Computed values

Calculations on MgZrO3 (Cm) (-1.2% (001) biaxial strain) with r2SCAN meta-GGA (remark: doubtful) yield a mean electron effective mass of 1.49 electron masses. Calculations on TaVCSn (Pmm2) (at 10 GPa) with DFT (PBE) yield a lattice constant a of 2.926 Å, a lattice constant b of 3.002 Å, a lattice constant c of 7.400 Å, a density of 9.265 g/cm³, a mean distance to the nearest neighbour of 2.150 Å and a mean distance from the V site to its 2 nearest neighbours of 1.876 Å. Calculations on Li2TaNbO6 (R3) (at a pressure of 2.5 GPa) with rev-vdW-DF2 yield a hole mass (harmonic mean over directions) of 1.793 m_e. With PBE+D3(BJ), we obtain for AgZnN (P63/mmc) a volume of 13.5 Å³ per atom. With DFT (PBEsol), we obtain for Pt (Fm-3m) (remark: doubtful) an elastic constant C11 of 358.3 GPa, an elastic constant C12 of 255.6 GPa, a Poisson's ratio (Hill average) of 0.394 and a longitudinal speed of sound in a polycrystal of 4.186 km/s. As measured, it has a C11 of 346.7 GPa (fcc, 298 K), a C12 of 250.7 GPa (fcc, 298 K), a Poisson's ratio of 0.39 and a longitudinal speed of sound of 3.96 km/s (298 K). Calculations on ZrSiO4 (Cmmm) with DFT (PBEsol) yield a lowest optical phonon at the zone centre (negative if imaginary) of 133.7 cm⁻¹ and a mean electronic relative permittivity of 4.587. Experimentally, ZrSiO4 (zircon, I41/amd) has an electronic permittivity of 3.84 (at optical frequencies, approximate). With DFT (PBEsol), we obtain for CaPbO2 (Pmma) a transverse speed of sound in a polycrystal of 1.649 km/s and an elastic Debye temperature of 219.9 K. Calculations on MgCdZn2O4 (Ima2) with DFT (PBEsol) yield a lattice constant a of 6.618 Å, a lattice constant b of 7.866 Å, a lattice constant c of 8.278 Å, a density of 5.110 g/cm³ and a mean distance to the nearest neighbour of 1.978 Å.